First-principles data

Compound & Space group & System & Theory & Remark & Result & measured \\
\hline
orthorhombic Zn₂InNO₂ & Cmc2₁, orthorhombic & - & DFT-PBEsol & - & lowest optical phonon at the zone centre (negative if imaginary) 85.42 cm⁻¹ & - \\
cubic CaIn₃ & Pm3̄m, cubic & - & DFT (LDA) & - & elastic constant C44 30.36 GPa; Poisson's ratio (Hill average) 0.265; longitudinal speed of sound in a polycrystal 3.569 km/s; transverse speed of sound in a polycrystal 2.017 km/s; elastic Debye temperature 231.8 K & - \\
cubic PtAg₃ & Pm3̄m, cubic & +2% axial strain in the [111] direction & DFT-r2SCAN & - & calculated band gap 0.00 eV & - \\
HfAg & P21/m & - & DFT-PBEsol & doubtful: it relaxed to a cell whose proportions differ from the given one's by over 8% & volume 19.1 Å³/atom & - \\
tetragonal SrNiRuGe₂ & I4̄m2, tetragonal & - & DFT-r2SCAN & - & resistivity from phonons at 300 K (in the basal plane) 23.32 μΩ cm; resistivity from phonons at 300 K (along c) 15.23 μΩ cm; electron-phonon coupling constant λ 0.225; electrons' mean free path at 300 K 10.99 nm & - \\
orthorhombic Ti₂Ga₃N₅ & Imm2, orthorhombic & - & DFT-r2SCAN & - & volume 11.7 Å³/atom & - \\
tetragonal Mg₄Mn₄SnSi₂Ge & I4mm, tetragonal & - & DFT-HSE06 & - & volume 19.3 Å³/atom & - \\
FrRhF6 & R-3 & - & DFT-PBEsol & doubtful: two programs disagree under PBEsol & volume 18.5 Å³/atom & - \\
Rh3NiAl4 & P4/mmm & - & DFT-HSE06 & - & lowest optical phonon at the zone centre (negative if imaginary) 98.83 cm⁻¹ & - \\
rhombohedral Na₂Li₂CaP₂ & R3̄m, rhombohedral & - & DFT-PBEsol & - & bulk modulus 38 GPa & - \\
monoclinic MgWO₄ & P2₁/c, monoclinic & - & DFT (LDA) & - & volume 26.7 Å³/atom & MgWO4 (P2/c): volume 10.98 Å³/atom (diffraction) \\
cubic MgHf₃N₄ & Pm3̄m, cubic & - & HSE12s & - & Poisson's ratio (Hill average) 0.211; longitudinal speed of sound in a polycrystal 6.797 km/s; transverse speed of sound in a polycrystal 4.114 km/s; elastic Debye temperature 605.0 K & - \\